Relaxed structures from a DFT study of Ce on Si's site in ZrSiO4 (I41/amd)

They can include metastable forms and reference structures, such as a clean host or a free molecule. Learned potentials proposed many of the starting structures, and made any amorphous part.

A periodic cell (CeO64Si15Zr16, charge -4, net moment 2 μB), relaxed in HSE06 with forces of up to 0.17 eV/Å left:
96
Lattice="6.6226 -6.6226 5.988 6.6226 6.6226 5.988 -6.6226 -6.6226 5.988" pbc="T T T"
O -1.215 -1.608 2.66
O 1.224 -1.635 2.723
Si -0.025 -1.653 3.753
O 1.325 1.047 3.793
Zr 3.36 1.583 3.85
O 3.393 -0.56 4.132
O 3.308 -2.96 4.213
O -0.021 -2.921 4.775
O -0.207 -0.555 4.926
Zr 0.006 -4.963 5.242
Si 3.262 -1.707 5.24
O 4.413 -5.18 5.551
O -2.082 -5.001 5.637
O 2.047 -4.991 5.705
O -4.528 -4.914 5.687
O 4.578 1.675 5.745
O 2.104 1.772 5.874
O 2.01 -1.666 6.27
O 4.41 -1.563 6.348
Zr 6.547 -1.604 6.648
Si -3.274 -5.045 6.72
Si 3.317 -4.994 6.724
O 6.012 -3.636 6.664
Zr 6.63 5.137 6.715
Zr -0.065 -1.692 6.753
Si 3.368 1.691 6.817
O 6.717 -6.167 6.986
O 0.009 -3.779 7.135
O 6.628 0.524 7.147
O -0.004 -6.192 7.154
O 6.645 2.952 7.195
O -3.292 -6.286 7.743
O 3.362 -6.181 7.821
O -3.328 -3.87 7.811
O 3.338 -3.743 7.752
O 3.341 0.459 7.875
O 3.406 2.905 7.889
Zr 3.339 -8.249 8.233
Si 0.059 -4.979 8.241
Ce 7.371 -4.221 8.227
Zr 3.288 -1.663 8.211
Si 6.613 1.717 8.225
Zr -3.316 -8.302 8.257
O -1.194 -8.256 8.594
O 1.25 -8.173 8.575
O -1.185 -1.735 8.623
O 1.234 -1.692 8.646
O 7.733 -1.664 8.664
O 5.313 -1.64 8.716
O -1.133 -4.962 9.32
O 1.295 -4.949 9.271
O 5.399 1.657 9.312
O 7.811 1.663 9.333
O 5.423 -4.87 9.479
Si 0.041 -8.229 9.652
Si 0.002 -1.699 9.702
Si 6.552 -1.622 9.747
Zr 9.901 1.588 9.714
Zr 3.293 1.667 9.746
Zr 3.48 -4.962 9.75
O 3.288 -2.867 10.141
O 3.305 -9.486 10.151
O 3.333 -7.067 10.156
O 9.964 -2.879 10.183
O 9.865 -0.46 10.152
O 3.272 -0.427 10.192
O 0.141 -9.505 10.572
O 0.019 -7.021 10.727
O -0.032 -0.455 10.712
O 0.026 -2.879 10.804
O 6.676 -2.874 10.781
O 6.584 -0.429 10.829
Zr -0.112 -11.569 11.208
Si 3.295 -8.28 11.235
Zr 6.649 -5.08 11.237
Zr 0.035 -4.936 11.225
Si 3.301 -1.67 11.228
Si 9.938 -1.666 11.222
O 2.093 -4.944 11.649
O 4.518 -4.997 11.742
O 4.505 -8.355 12.302
O 2.081 -8.261 12.277
O 2.101 -1.684 12.311
O 4.543 -1.706 12.265
O 8.728 -1.658 12.302
O 11.147 -1.632 12.304
Zr 6.636 -1.673 12.71
Si 3.273 -4.968 12.751
O 6.621 -6.216 13.184
O 6.614 -3.735 13.174
O 3.235 -6.157 13.829
O 3.275 -3.737 13.81
Zr 3.264 -8.331 14.224
Si 6.626 -4.969 14.218
O 5.377 -4.97 15.25
O 7.859 -4.995 15.264

A periodic cell (CeO64Si15Zr16, charge -3, net moment 3 μB), relaxed in HSE06 with forces of up to 0.17 eV/Å left:
96
Lattice="6.6226 -6.6226 5.988 6.6226 6.6226 5.988 -6.6226 -6.6226 5.988" pbc="T T T"
O -1.217 -1.613 2.658
O 1.211 -1.629 2.722
Si -0.035 -1.661 3.761
Zr 3.371 1.581 3.847
O 1.355 0.945 3.896
O 3.442 -0.553 4.119
O 3.299 -2.947 4.201
O -0.014 -2.935 4.775
O -0.253 -0.579 4.949
Zr 0.019 -4.98 5.23
Si 3.274 -1.695 5.227
O 4.468 -5.071 5.583
O -2.073 -5.01 5.641
O 2.074 -4.989 5.693
O -4.521 -4.915 5.672
O 4.574 1.676 5.743
O 2.088 1.851 5.906
O 2.035 -1.647 6.271
O 4.454 -1.556 6.316
Zr 6.549 -1.588 6.567
Si -3.274 -5.034 6.717
Si 3.33 -4.975 6.731
O 6.196 -3.535 6.742
Zr 6.625 5.13 6.724
Zr -0.071 -1.709 6.752
Si 3.364 1.715 6.819
O 6.698 -6.15 6.973
O 0.012 -6.196 7.137
O 0.021 -3.785 7.128
O 6.617 0.475 7.148
O 6.644 2.918 7.179
O -3.324 -6.273 7.747
O 3.369 -6.174 7.815
O -3.346 -3.86 7.808
O 3.36 -3.726 7.757
O 3.328 0.469 7.865
O 3.436 2.912 7.906
Zr -3.325 -8.3 8.245
Zr 3.338 -8.245 8.237
Si 0.066 -4.984 8.232
Zr 3.279 -1.649 8.217
Si 6.614 1.689 8.221
Ce 7.388 -4.357 8.329
O -1.207 -8.232 8.558
O 1.238 -8.178 8.585
O 7.68 -1.771 8.565
O -1.188 -1.72 8.621
O 1.228 -1.696 8.639
O 5.285 -1.615 8.712
O -1.132 -4.96 9.308
O 1.293 -4.953 9.276
O 5.409 1.634 9.313
O 7.82 1.642 9.317
O 5.433 -4.925 9.492
Si 0.006 -8.202 9.626
Si 0.001 -1.678 9.699
Si 6.542 -1.658 9.712
Zr 9.91 1.602 9.719
Zr 3.31 1.666 9.746
Zr 3.484 -4.962 9.757
O 3.278 -2.87 10.141
O 3.3 -9.489 10.155
O 3.315 -7.067 10.162
O 9.956 -2.873 10.174
O 3.247 -0.427 10.181
O 9.867 -0.446 10.172
O 0.037 -9.452 10.597
O -0.025 -7.008 10.732
O 6.685 -2.909 10.746
O -0.015 -0.431 10.708
O 0.016 -2.853 10.81
O 6.634 -0.459 10.791
Zr -0.068 -11.571 11.201
Si 3.28 -8.285 11.233
Zr 0.034 -4.903 11.214
Si 3.291 -1.667 11.221
Si 9.936 -1.666 11.228
Zr 6.644 -5.101 11.284
O 2.082 -4.958 11.657
O 4.51 -4.995 11.745
O 2.024 -8.277 12.244
O 4.542 -1.692 12.245
O 4.465 -8.358 12.325
O 2.094 -1.683 12.311
O 8.731 -1.669 12.314
O 11.153 -1.629 12.301
Zr 6.637 -1.679 12.685
Si 3.268 -4.972 12.758
O 6.632 -6.215 13.2
O 6.585 -3.733 13.179
O 3.242 -6.163 13.834
O 3.274 -3.738 13.813
Zr 3.262 -8.338 14.236
Si 6.624 -4.961 14.228
O 5.387 -4.975 15.272
O 7.85 -4.952 15.283

A periodic cell (CeO64Si15Zr16, charge +1, net moment 1 μB), relaxed in DD-RSH-CAM with forces of up to 0.19 eV/Å left:
96
Lattice="6.6226 -6.6226 5.988 6.6226 6.6226 5.988 -6.6226 -6.6226 5.988" pbc="T T T"
O -1.213 -1.632 2.651
O 1.201 -1.531 2.682
Si -0.022 -1.635 3.741
Zr 3.579 1.635 3.706
O 3.401 -0.44 4.143
O 1.573 1.573 4.087
O 3.289 -2.855 4.153
O -0.001 -2.872 4.787
O -0.066 -0.465 4.866
Zr 0.014 -4.968 5.217
Si 3.307 -1.639 5.22
O 4.485 -4.994 5.603
O 4.474 1.643 5.648
O -4.565 -4.951 5.683
O -2.107 -4.962 5.673
O 2.102 -4.973 5.667
O 1.933 1.742 6.104
O 2.096 -1.614 6.288
O 4.505 -1.619 6.296
Zr 6.586 -1.601 6.616
Si -3.325 -4.975 6.703
Si 3.331 -4.971 6.73
Zr -0.01 -1.681 6.71
Zr 6.602 4.967 6.661
O 6.465 -3.614 6.836
Si 3.401 1.661 6.836
O 6.607 -6.251 6.911
O 0.051 -6.17 7.112
O 0.055 -3.767 7.112
O 6.612 0.466 7.153
O 6.613 2.865 7.159
O -3.401 -6.157 7.813
O 3.366 -6.173 7.808
O -3.463 -3.805 7.83
O 3.371 -3.759 7.796
O 3.39 0.441 7.865
O 3.412 2.873 7.873
Zr -3.322 -8.304 8.226
Zr 3.323 -8.256 8.228
Si 0.132 -4.968 8.182
Zr 3.315 -1.673 8.226
Si 6.603 1.665 8.239
Ce 7.115 -4.833 8.268
O -1.218 -8.187 8.586
O 1.215 -8.211 8.591
O 7.8 -1.85 8.644
O -1.228 -1.746 8.608
O 1.204 -1.703 8.605
O 5.393 -1.661 8.645
O -1.082 -4.956 9.253
O 1.303 -4.963 9.278
O 5.407 1.652 9.325
O 7.811 1.651 9.316
O 5.464 -4.974 9.519
Si -0.003 -8.215 9.647
Zr 3.379 -4.969 9.748
Si -0.01 -1.703 9.669
Si 6.592 -1.685 9.721
Zr 9.892 1.648 9.755
Zr 3.309 1.659 9.75
O 3.309 -2.871 10.147
O 10 -2.903 10.141
O 9.897 -0.486 10.127
O 3.285 -9.485 10.156
O 3.317 -7.063 10.157
O 3.278 -0.443 10.164
O -0.011 -9.443 10.653
O -0.029 -0.475 10.688
O -0.007 -7.019 10.753
O 0.002 -2.895 10.773
O 6.583 -2.882 10.818
O 6.634 -0.459 10.774
Zr -0.072 -11.591 11.114
Si 3.292 -8.277 11.225
Zr 0.07 -4.947 11.231
Si 3.294 -1.662 11.222
Si 9.934 -1.692 11.21
Zr 6.486 -4.985 11.406
O 2.067 -4.968 11.662
O 4.444 -4.974 11.732
O 2.078 -8.253 12.29
O 4.485 -8.315 12.317
O 2.089 -1.685 12.3
O 8.73 -1.7 12.284
O 11.139 -1.672 12.283
O 4.5 -1.646 12.297
Zr 6.622 -1.642 12.691
Si 3.232 -4.973 12.775
O 6.525 -6.2 13.206
O 6.518 -3.74 13.203
O 3.235 -6.189 13.83
O 3.244 -3.763 13.833
Zr 3.295 -8.269 14.216
Si 6.58 -4.968 14.244
O 5.362 -4.973 15.292
O 7.818 -4.967 15.272

A periodic cell (CeO64Si15Zr16, charge -4, net moment 2 μB), relaxed in DD-RSH-CAM:
96
Lattice="6.6226 -6.6226 5.988 6.6226 6.6226 5.988 -6.6226 -6.6226 5.988" pbc="T T T"
O -1.207 -1.608 2.662
O 1.216 -1.633 2.724
Si -0.024 -1.658 3.753
O 1.313 1.072 3.819
Zr 3.372 1.584 3.863
O 3.378 -0.574 4.132
O 3.297 -2.956 4.21
O -0.021 -2.921 4.772
O -0.187 -0.566 4.927
Zr 0.005 -4.965 5.239
Si 3.255 -1.715 5.239
O 4.406 -5.154 5.553
O -2.089 -5.012 5.639
O 2.05 -4.99 5.707
O -4.521 -4.914 5.686
O 4.574 1.675 5.757
O 2.11 1.762 5.896
O 2.014 -1.674 6.27
O 4.396 -1.589 6.345
Zr 6.554 -1.594 6.616
Si -3.277 -5.045 6.718
Si 3.312 -4.993 6.726
O 6.05 -3.646 6.653
Zr 6.631 5.131 6.706
Zr -0.063 -1.697 6.751
Si 3.37 1.69 6.827
O 6.718 -6.18 6.958
O 0.007 -3.787 7.132
O 6.634 0.535 7.146
O 0.003 -6.184 7.154
O 6.646 2.944 7.199
O -3.305 -6.28 7.742
O 3.363 -6.176 7.818
O -3.334 -3.878 7.803
O 3.339 -3.752 7.755
O 3.346 0.463 7.883
O 3.407 2.897 7.896
Zr 3.344 -8.248 8.233
Si 0.063 -4.977 8.239
Ce 7.373 -4.225 8.232
Zr 3.293 -1.67 8.213
Si 6.614 1.716 8.226
Zr -3.323 -8.298 8.253
O -1.19 -8.244 8.582
O 1.244 -8.181 8.568
O -1.167 -1.742 8.618
O 1.236 -1.697 8.644
O 7.711 -1.689 8.66
O 5.31 -1.649 8.726
O -1.117 -4.956 9.32
O 1.292 -4.946 9.266
O 5.408 1.657 9.311
O 7.804 1.66 9.334
O 5.418 -4.875 9.511
Si 0.038 -8.221 9.637
Si 0.01 -1.704 9.697
Si 6.545 -1.625 9.748
Zr 9.896 1.591 9.715
Zr 3.295 1.666 9.748
Zr 3.48 -4.961 9.76
O 3.289 -2.862 10.147
O 3.315 -9.48 10.15
O 3.339 -7.074 10.151
O 9.961 -2.864 10.186
O 9.87 -0.456 10.161
O 3.269 -0.434 10.192
O 0.113 -9.483 10.563
O 0.023 -7.017 10.708
O -0.03 -0.468 10.702
O 0.031 -2.876 10.799
O 6.674 -2.868 10.78
O 6.583 -0.436 10.826
Zr -0.117 -11.569 11.203
Si 3.308 -8.279 11.23
Zr 0.038 -4.931 11.227
Si 3.301 -1.668 11.227
Si 9.936 -1.661 11.223
Zr 6.643 -5.088 11.257
O 2.094 -4.939 11.655
O 4.501 -4.999 11.753
O 2.103 -8.256 12.266
O 4.512 -8.344 12.293
O 2.108 -1.681 12.308
O 4.535 -1.698 12.262
O 8.735 -1.654 12.303
O 11.14 -1.63 12.304
Zr 6.635 -1.674 12.705
Si 3.265 -4.96 12.758
O 6.618 -6.209 13.19
O 6.608 -3.742 13.177
O 3.227 -6.137 13.836
O 3.272 -3.733 13.811
Zr 3.265 -8.329 14.222
Si 6.625 -4.967 14.222
O 5.384 -4.973 15.254
O 7.85 -4.987 15.266

A periodic cell (CeO64Si15Zr16, charge -3, net moment 3 μB), relaxed in DD-RSH-CAM with forces of up to 0.19 eV/Å left:
96
Lattice="6.6226 -6.6226 5.988 6.6226 6.6226 5.988 -6.6226 -6.6226 5.988" pbc="T T T"
O -1.198 -1.602 2.664
O 1.237 -1.609 2.721
Si -0.004 -1.644 3.746
O 1.43 1.26 3.758
Zr 3.373 1.59 3.926
O 3.32 -2.922 4.208
O 3.403 -0.516 4.166
O -0.018 -2.893 4.782
O -0.09 -0.51 4.891
Zr -0.015 -4.951 5.247
Si 3.273 -1.693 5.251
O 4.379 -5.198 5.531
O -2.124 -4.96 5.681
O 2.034 -4.984 5.706
O -4.557 -4.905 5.721
O 4.58 1.628 5.741
O 2.155 1.682 5.883
O 2.03 -1.674 6.277
O 4.41 -1.543 6.358
O 5.943 -3.619 6.557
Zr 6.562 -1.589 6.616
Si 3.302 -5.002 6.718
Zr -0.045 -1.687 6.742
Zr 6.631 5.136 6.702
Si -3.319 -5.047 6.758
Si 3.396 1.657 6.848
O 6.659 -6.165 6.95
O -0.016 -3.782 7.149
O -0.023 -6.175 7.153
O 6.638 0.531 7.157
O 6.639 2.939 7.192
O -3.28 -6.305 7.746
O 3.356 -6.179 7.819
O 3.345 -3.766 7.758
O -3.45 -3.924 7.907
O 3.37 0.452 7.914
O 3.414 2.883 7.885
Ce 7.207 -4.222 8.144
Zr -3.307 -8.304 8.248
Zr 3.35 -8.253 8.23
Si 0.028 -4.979 8.246
Zr 3.298 -1.674 8.22
Si 6.609 1.72 8.234
O -1.178 -8.258 8.59
O 1.253 -8.154 8.551
O -1.167 -1.734 8.611
O 1.238 -1.7 8.638
O 5.325 -1.69 8.724
O 7.72 -1.72 8.661
O -1.177 -4.974 9.32
O 1.249 -4.949 9.286
O 5.406 1.665 9.327
O 7.8 1.67 9.338
O 5.437 -4.904 9.52
Si 0.062 -8.227 9.634
Si 0.01 -1.709 9.689
Zr 9.879 1.592 9.713
Zr 3.473 -4.968 9.754
Si 6.558 -1.628 9.751
Zr 3.291 1.667 9.773
O 3.307 -9.476 10.138
O 3.288 -2.868 10.145
O 9.864 -0.501 10.139
O 3.344 -7.067 10.152
O 9.94 -2.935 10.223
O 3.282 -0.434 10.21
O 0.19 -9.5 10.532
O 0.024 -7.027 10.713
O -0.024 -0.477 10.699
O 0.021 -2.886 10.79
O 6.673 -2.863 10.799
O 6.58 -0.431 10.822
Zr -0.134 -11.575 11.155
Si 3.313 -8.278 11.223
Zr 0.065 -4.935 11.239
Si 3.304 -1.676 11.233
Si 9.931 -1.684 11.224
Zr 6.642 -5.045 11.265
O 2.116 -4.946 11.65
O 4.522 -4.979 11.757
O 2.114 -8.256 12.27
O 4.53 -8.342 12.271
O 2.106 -1.689 12.308
O 4.535 -1.72 12.272
O 8.734 -1.664 12.301
O 11.14 -1.65 12.294
Zr 6.633 -1.661 12.706
Si 3.284 -4.955 12.761
O 6.616 -6.2 13.169
O 6.642 -3.753 13.161
O 3.244 -6.132 13.839
O 3.268 -3.735 13.817
Zr 3.263 -8.321 14.204
Si 6.632 -4.971 14.214
O 5.386 -4.967 15.242
O 7.854 -5.013 15.261
